* rhombohedral Ga5ScN6 (R3): r2SCAN volume 11.8 Å³/atom
* orthorhombic GaAlNP (Pmm2), +1% equibiaxial strain in (001): PBE volume 15.8 Å³/atom
* Y2Sc3Al2InN8 (Pmm2): MACE-MPA-0 (machine-learned potential) volume 11.8 Å³/atom
* TiTaC2 (R-3m): PBEsol volume 10.5 Å³/atom
* cubic ScPb2TaO6: PBE volume 13.8 Å³/atom
* zinc-blende CdSe (F-43m), -1.5% biaxial strain in the (111) plane: PBEsol volume 27.8 Å³/atom [expt.: unstrained CdSe (P63mc): volume = 28.05 Å³/atom (diffraction)]
* rhombohedral B2NP (R3m), +1% equibiaxial strain in (0001): PBE volume 9.0 Å³/atom
* zincblende zinc sulfide (F-43m): PBEsol volume 19.2 Å³/atom [expt.: volume = 19.84 Å³/atom (diffraction)]